compound & space group & system & method & remark & result & measured \\
\hline
Al$_{3}$TbB$_{4}$O$_{12}$ & No. 155 & - & B3LYP & doubtful & calculated largest spacing between adjacent energy levels near the Fermi level 5.856 eV & - \\
Ba$_{2}$CuWO$_{6}$ (barium copper tungsten oxide) & No. 139 & neutral O vacancy defect (5-fold site), cell size N$_{atoms}$ = 30 & HSE06 & - & calculated largest spacing between adjacent energy levels near the Fermi level 0.441 eV; calculated HOMO-LUMO gap 0.000 eV; total magnetization of the cell 1 μ_B; largest local spin magnetic moment μ$_{spin}$ 0.369 μ_B & - \\
seligmannite PbCuAsS$_{3}$ & - & neutral H at an interstitial site, cell size N$_{atoms}$ = 24 & HSE06 & doubtful: a hybrid seldom loses a moment, so this one has probably kept a false state from its start & calculated largest spacing between adjacent energy levels near the Fermi level 0.690 eV; calculated HOMO-LUMO gap 0.000 eV; total magnetization of the cell 0.000 μ_B; largest local spin magnetic moment μ$_{spin}$ 0.000 μ_B & undoped PbCuAsS3 (Pmn21): band gap 1.33 eV (295 K) \\
Pb3S2Te & C2/c & In substituting for Pb (site 1 of 2), 1 in 18 & BEEF-vdW & doubtful & calculated largest spacing between adjacent energy levels near the Fermi level 0.207 eV & - \\
BeZn$_{3}$Se$_{4}$ (beryllium zinc selenide) & No. 215 & S atom occupying a Se lattice site, site fraction 1/16 & HSE06 & - & calculated largest spacing between adjacent energy levels near the Fermi level 2.959 eV; calculated HOMO-LUMO gap 2.959 eV & - \\
TiSi$_{6}$C$_{7}$ & No. 44 & - & HSE06 & - & calculated largest spacing between adjacent energy levels near the Fermi level 2.015 eV; calculated HOMO-LUMO gap 2.015 eV & - \\
Bi$_{2}$Sb$_{2}$STe$_{5}$ & - & atomically thin sheet & HSE06@PBE & - & calculated largest spacing between adjacent energy levels near the Fermi level 1.021 eV; calculated HOMO-LUMO gap 1.021 eV & - \\
HfFeIrGa intermetallic & No. 216 & - & r2SCANh+SOC & - & calculated largest spacing between adjacent energy levels near the Fermi level 0.806 eV; calculated HOMO-LUMO gap 0.806 eV & - \\
HfSi2C3 & P3m1 & In substituting for Si (site 3 of 4), 1 in 16 & r2SCAN & - & calculated largest spacing between adjacent energy levels near the Fermi level 0.877 eV; calculated HOMO-LUMO gap 0.000 eV & - \\
InGa3Al3N7 & R3m & neutral Al vacancy (site 1 of 3), 42-atom cell & SOGGA & doubtful: the moment doesn't fit the electron count, so bands are partly filled on this k-mesh & calculated largest spacing between adjacent energy levels near the Fermi level 0.574 eV; calculated HOMO-LUMO gap 0.000 eV & - \\
AgCu2PS4 & Pmn21 & Mn substituting for P, 1 in 4 & HSE06 & - & calculated largest spacing between adjacent energy levels near the Fermi level 1.600 eV; calculated HOMO-LUMO gap 0.334 eV; total magnetization of the cell 2 μ_B; largest local spin magnetic moment μ$_{spin}$ 3.397 μ_B & - \\
Ga$_{5}$In$_{2}$P$_{6}$As & No. 1 & Sn atom occupying an In lattice site (next to 2 As and 2 P), site fraction 1/4 & PBEsol & - & calculated largest spacing between adjacent energy levels near the Fermi level 0.836 eV; calculated HOMO-LUMO gap 0.000 eV & - \\
Ba2CdWO6 & I4/m & Ca substituting for Ba, 1 in 6 & HSE06 & - & calculated largest spacing between adjacent energy levels near the Fermi level 4.652 eV; calculated HOMO-LUMO gap 4.652 eV & - \\
RbNaCuP (rubidium sodium copper phosphide) & No. 11 & neutral Cu vacancy defect, cell size N$_{atoms}$ = 32 & PBEsol & - & calculated largest spacing between adjacent energy levels near the Fermi level 0.756 eV; calculated HOMO-LUMO gap 0.000 eV & - \\
MoScO$_{4}$F & No. 12 & neutral F self-interstitial, cell size N$_{atoms}$ = 28 & HSE06 & - & calculated largest spacing between adjacent energy levels near the Fermi level 3.234 eV; total magnetization of the cell 1 μ_B; largest local spin magnetic moment μ$_{spin}$ 0.267 μ_B & - \\
SrCuInS$_{3}$ (strontium copper indium sulfide) & No. 63 & Te atom occupying a S lattice site (6-fold site), site fraction 1/18 & HSE06 & - & calculated largest spacing between adjacent energy levels near the Fermi level 1.345 eV; calculated HOMO-LUMO gap 1.345 eV & - \\
Ag3AsS4 & Pmn21 & W substituting for Ag (site 2 of 2), 1 in 12 & HSE06 & doubtful & calculated largest spacing between adjacent energy levels near the Fermi level 0.931 eV & - \\
chalcopyrite ZnSiAs2 & I-42d & Nb substituting for Zn, 25% Nb & r2SCAN & - & calculated largest spacing between adjacent energy levels near the Fermi level 0.572 eV; calculated HOMO-LUMO gap 0.000 eV & undoped ZnSiAs2 (chalcopyrite, I-42d): band gap 1.7 eV (298 K) \\
BeHgS$_{2}$ (beryllium mercury sulfide) & No. 115 & Al atom occupying a Hg lattice site, site fraction 1/8 & HSE06 & - & calculated largest spacing between adjacent energy levels near the Fermi level 2.112 eV; calculated HOMO-LUMO gap 0.000 eV & - \\
Zr4S7Se & P3m1 & - & PBEsol0 & - & calculated largest spacing between adjacent energy levels near the Fermi level 1.902 eV; calculated HOMO-LUMO gap 1.902 eV & - \\
Rb3MnH5 & I4/mcm & Co substituting for Mn, 1 in 4 & DD-RSH-CAM & not the ground state & calculated largest spacing between adjacent energy levels near the Fermi level 5.307 eV; calculated HOMO-LUMO gap 5.307 eV; total magnetization of the cell 18 μ_B; largest local spin magnetic moment μ$_{spin}$ 3.977 μ_B & - \\
V2IrCoGe2 & Pm & - & optB88-vdW & - & calculated largest spacing between adjacent energy levels near the Fermi level 0.441 eV; calculated HOMO-LUMO gap 0.441 eV & - \\
ordered In$_{0.625}$Al$_{0.375}$As & No. 8 & - & HSE06 & - & calculated largest spacing between adjacent energy levels near the Fermi level 1.141 eV; calculated HOMO-LUMO gap 1.141 eV & - \\
Ga6TeSe2S3 & P3m1 & Hg substituting for Ga (site 3 of 6), 1 in 18 & LDA & - & calculated largest spacing between adjacent energy levels near the Fermi level 0.241 eV; calculated HOMO-LUMO gap 0.000 eV & - \\
sodium peroxide & No. 194 & - & HSE06 & - & calculated largest spacing between adjacent energy levels near the Fermi level 3.891 eV; calculated HOMO-LUMO gap 3.891 eV & - \\
Zn$_{4}$Cd$_{2}$S$_{5}$Se & No. 8 & neutral Cd vacancy defect (next to 2 S and 2 Se), cell size N$_{atoms}$ = 36 & PBEsol & doubtful & calculated largest spacing between adjacent energy levels near the Fermi level 0.625 eV & - \\
InAlAsSb & Pmn21 & neutral As-on-Al antisite, 32-atom cell & HSE06 & - & calculated largest spacing between adjacent energy levels near the Fermi level 0.423 eV; calculated HOMO-LUMO gap 0.423 eV & - \\
Hg2Zn4S5Se & P3m1 & neutral Hg vacancy (site 2 of 2), 36-atom cell & rev-vdW-DF2 & doubtful: the moment doesn't fit the electron count, so bands are partly filled on this k-mesh & calculated largest spacing between adjacent energy levels near the Fermi level 0.574 eV; calculated HOMO-LUMO gap 0.000 eV & - \\
ordered Cd$_{0.25}$Zn$_{0.75}$Te & No. 160 & - & HSE06 & - & calculated largest spacing between adjacent energy levels near the Fermi level 1.827 eV; calculated HOMO-LUMO gap 1.827 eV & - \\
orthorhombic zinc silicon nitride & - & B atom occupying a Zn lattice site, site fraction 1/8 & PBE0-1/3 & - & calculated largest spacing between adjacent energy levels near the Fermi level 3.676 eV; calculated HOMO-LUMO gap 2.143 eV; total magnetization of the cell 1 μ_B; largest local spin magnetic moment μ$_{spin}$ 0.086 μ_B & - \\
Rb$_{4}$HCl$_{3}$ & No. 65 & Te atom occupying a Cl lattice site (site 1 of 2), site fraction 1/12 & HSE06 & - & calculated largest spacing between adjacent energy levels near the Fermi level 3.838 eV; calculated HOMO-LUMO gap 0.000 eV; total magnetization of the cell 1 μ_B; largest local spin magnetic moment μ$_{spin}$ 0.521 μ_B & - \\
wolframite-type gallium tantalate & No. 13 & Te atom occupying a Ga lattice site, site fraction 1/4 & PBEsol & - & calculated largest spacing between adjacent energy levels near the Fermi level 2.222 eV; calculated HOMO-LUMO gap 0.000 eV & undoped GaTaO4 (P2/c): band gap 4.61 eV (powder, diffuse reflectance) \\